When Ir3Pt9Al4 in Amm2 is calculated with TASK, the calculated band gap Eg is 0.00 eV.

We ran PBEsol+D3(BJ) on Al2Cu in I4/mmm and found that its density of states within about 0.2 eV of the Fermi energy is 0.344 states/eV per atom and its Fermi-surface average of vF is 11.34 10⁵ m/s.

When V4WCr3N4 in Amm2 is calculated with DFT (r2SCAN), the formation energy is -0.76 eV/atom.

We ran DFT (r2SCAN) on CaZn3In in I4mm (-2% isotropic strain within the (100) plane) and found that its density of states within about 0.2 eV of the Fermi energy is 0.392 states/eV per atom, its strain-induced change in total energy is 4.596 meV per atom and its average in-plane stress (σxx + σyy)/2 (tensile > 0) is -1.674 GPa.

When B4SbAs3 in P-43m is calculated with GFN1-xTB (tight binding), the cell volume per atom is 13.8 Å^3/atom.

We ran DFT-LDA on Co2AgCuAl6 in P3m1 (6 GPa) and found that its density of states within about 0.2 eV of the Fermi energy is 0.347 states/eV per atom.

We ran DFT (PBEsol) on WMn2B4 in Immm (+1.5% isotropic strain within the (010) plane) and found that its cell volume per atom is 8.5 Å^3/atom.

We ran r2SCAN+D3(BJ) on C6H10Cl4N4Pt in P-1 and found that its cell volume per atom is 12.3 Å^3/atom. Measurements on it find a volume of 12.77 Å³/atom (293 K, diffraction).

We ran DFT (r2SCAN) on alpha-Hf and found that its frequency of the lowest Γ-point optical mode (negative values denote imaginary frequencies) is 87.54 cm⁻¹.

We ran DFT (PBEsol) on RbPrSe2 in R-3m (1 GPa) and found that its Fermi-surface average of vF is 0.434 10⁵ m/s, its degree of spin polarisation around EF is 100 % and its largest on-site spin moment is 1.929 μB.

When keatite (SiO2) is calculated with hybrid DFT (HSE06), the calculated minimum direct band gap is 7.496 eV. In the lab, SiO2 (P42/mnm) shows an optical gap of 8.75 eV (single crystal, 290 K, optical absorption threshold).

We ran MACE-MPA-0 (machine-learned potential) on Pb3GeSe4 in I4/mmm (remark: without LO-TO splitting) and found that its highest Γ-point phonon frequency is 145 cm⁻¹.